Calculated properties

Compound & Space group & System & measured & Method & Average volume per atom [Å³ per atom] \\
\hline
ZrGeO$_4$ & P321, No. 150 & under 0.5 GPa & ZrGeO4 (I41/a) at ambient pressure: volume = 10.41 Å³/atom (diffraction) & PBEsol & 21.0 \\
SnSiGe2 & P63mc & +0.8% biaxial strain in the (0001) plane & - & MACE-MPA-0 (machine-learned potential) & 25.9 \\
ZnGeN$_2$ & P3m1, No. 156 & - & ZnGeN2 (Pna21): volume = 11.40 Å³/atom (diffraction) & PBEsol & 11.5 \\
AgAu2Sn & F-43m & - & - & PBE+D3(BJ) & 18.9 \\